First-principles data

Q: What does PBEsol give for the (100) face of AsBiCa$_2$Cd (Cmc2$_1$) (film thickness 6.7 Å) (remark: doubtful: the gap is so narrow that the bands may be crossed or inverted)?
A: The calculated E$_g$ (direct) is 0.066 eV.

Q: What does PBEsol give for Ca4Cu2SO5 (C2/m)?
A: The volume is 14.7 Å3/atom.

Task: estimate the HSE06 result for neutral P on the Pt site (site 1 of 4) in Ca$_2$HfP$_3$Pt$_7$ (I-4m2) (supercell of 26 atoms).
Answer: near-Fermi-level density of states (DOS, window half-width ≈ 0.4 eV) 0.337 states/eV per atom

Task: estimate the HSE06 result for the (11-20) face of KSbZn (P6$_3$/mmc) (film thickness 4.5 Å).
Answer: E$_{vac}$ − E$_{CBM}$ 2.07 eV

Task: estimate the HSE06 result for Al$_3$Cu$_2$Pt$_3$ (P4mm).
Answer: near-Fermi-level density of states (DOS, window half-width ≈ 0.4 eV) 0.283 states/eV per atom

Q: What does CAM-B3LYP+SOC give for MgCu2SnSe4 (I-4)?
A: The calculated energy of the lowest unoccupied state relative to the highest occupied state is 3.630 eV.

Q: What does r²SCAN give for Nb2Co2GaSb (I-42d)?
A: The calculated E$_g$ (direct) is 0.984 eV.

Q: What does PBEsol give for neutral interstitial Li in elpasolite-type F$_6$FeK$_2$Li (supercell of 30 atoms)?
A: The total spin moment per cell is 14 Bohr magnetons and the maximum site-projected spin moment is 3.903 Bohr magnetons.

Q: What does vdW-DF-cx give for ordered Ba$_{0.5}$Sr$_{0.5}$ZrO$_3$ (Imm2)?
A: The volume is 14.4 Å3/atom.

Q: What does WC give for a (110) film of Mg4ZnGa (about 12 Å thick)?
A: The workfunction is 3.36 eV.

Q: What does LDA give for the (101) face of Co$_4$Fe (I4/m) (film thickness 7.6 Å)?
A: The near-Fermi-level density of states (DOS, window half-width ≈ 0.2 eV) is 1.565 states/eV per atom, the degree of spin polarisation around E$_F$ is -74.71 % and the maximum site-projected spin moment is 2.750 Bohr magnetons.

Q: What does r²SCAN give for a S-for-O substitution (4-fold site) in BaCO$_3$ (barium carbonate) (Imm2) (1/18 substitution)?
A: The a is 4.158 Å, the lattice constant b is 7.364 Å, the c lattice constant is 5.443 Å, the mean shortest interatomic distance from the doping site is 1.741 Å and the ΔV/V (per-atom volumes) is 3.670 %.

Task: estimate the r2SCAN+rVV10 result for neutral Sb on the Sc site in CrO$_8$SbSc$_2$ (Cmmm) (supercell of 24 atoms).
Answer: total spin moment per cell 4 Bohr magnetons and maximum site-projected spin moment 1.822 Bohr magnetons

Task: estimate the LDA result for neutral Ti on the Sc site (site 1 of 2) in N$_4$Sc$_3$Ti (Cmmm) (32-atom simulation cell, with respect to the elemental phases) (remark: doubtful: it includes the strain energy of another functional's geometry).
Answer: formation energy 0.87 eV

Task: estimate the HSE12 result for a 2D sheet of Mo$_2$NbSSe$_5$.
Answer: near-Fermi-level density of states (DOS, window half-width ≈ 0.4 eV) 0.198 states/eV per atom

Q: What does r2SCAN+D3(BJ) give for ordered As$_2$Te$_{1.5}$S$_{1.5}$ (Cm)?
A: The avg. distance from Te to its 3 NNs is 2.770 Å and the avg. distance from S to its 3 NNs is 2.574 Å.

Task: estimate the r²SCAN result for the (100) surface of SrIrCoSi2 (I-4m2) (6.0 Å film).
Answer: near-Fermi-level density of states (DOS, window half-width ≈ 0.2 eV) 0.542 states/eV per atom

Q: What does PET-OMAD-S (machine-learned potential) give for IrNb$_3$Pt$_2$ (P4/mmm) (remark: without LO-TO splitting)?
A: The highest-frequency Γ mode without LO–TO splitting is 223 1/cm.

Q: What does HSE06 give for the (001) face of RuTa$_2$ (I4/mmm) (film thickness 4.8 Å)?
A: The calculated bandgap energy is 0.00 eV.

Task: estimate the r²SCAN result for a Ba-for-K substitution (site 2 of 2) in BiCl$_6$InK$_2$ (R3) (1/8 substitution).
Answer: a 7.688 Å, c lattice constant 20.26 Å, average distance from the dopant site to its 6 nearest neighbors 3.084 Å and ΔV/V (per-atom volumes) 1.537 %

Q: What does LDA give for GaNi$_2$Y$_2$ (Immm) (remark: doubtful: it includes the strain energy of another functional's geometry)?
A: The formation energy from the elements is -0.59 eV/atom.

Task: estimate the BLYP result for IrMo$_3$Nb$_4$ (Pmmm).
Answer: near-Fermi-level density of states (DOS, window half-width ≈ 0.4 eV) 0.649 states/eV per atom

Task: estimate the EAM (force field) result for Al$_2$CoCu$_8$Pt$_3$ (Pm).
Answer: transverse elastic wave velocity in the polycrystal 1.788 km s⁻¹ and Debye temperature from elastic wave velocities 254.6 K

Measurements on undoped In2S3 (beta, tetragonal, I41/amd) find a band gap of 2.0 eV (single crystal, optical absorption).
Q: What does HSE06 give for Br substituting for S in In2S3 (R-3c) (1 in 18)?
A: The calculated max. energy gap near E$_F$ is 1.108 eV and the calculated energy of the lowest unoccupied state relative to the highest occupied state is 0.000 eV.

Q: What does HSEsol give for a (010) thin film of Ag$_4$AuSn (~9 Å thick, indexed on the ordered crystal's axes)?
A: The calculated bandgap energy is 0.00 eV.

Task: estimate the TASK result for the (11-20) face of F$_6$RaSn (R-3) (film thickness 11.3 Å).
Answer: E$_{vac}$ − E$_{CBM}$ 2.11 eV

Task: estimate the mBEEF result for O$_6$Ta$_2$Ti (C2/m).
Answer: near-Fermi-level density of states (DOS, window half-width ≈ 0.4 eV) 0.328 states/eV per atom, degree of spin polarisation around E$_F$ 56.14 % and maximum site-projected spin moment 1.126 Bohr magnetons

Q: What does PBEsol give for the (10-10) face of CaSn$_2$Te$_3$ (P-3m1) (film thickness 7.7 Å)?
A: The ionization potential (IP) is 4.79 eV.

Q: What does HISS give for a Ta-for-vanadium substitution (site 1 of 3) in NbO$_{10}$V$_3$ (Pm) (16.7% Ta-doped)?
A: The calculated max. energy gap near E$_F$ is 3.870 eV and the calculated energy of the lowest unoccupied state relative to the highest occupied state is 3.870 eV.

Q: What does LDA give for the (100) face of AuCuZr (I4mm) (film thickness 8.5 Å)?
A: The workfunction is 4.31 eV.

Task: estimate the r²SCAN result for the (10-11) face of Ag$_4$In (R-3m) (film thickness 10.3 Å).
Answer: γ$_{surf}$ 0.65 J/m²

Task: estimate the MACE-MPA-0 (machine-learned potential) result for Ba$_3$O$_{16}$Pb$_5$Si$_4$ (Pm).
Answer: volume 16.9 Å3/atom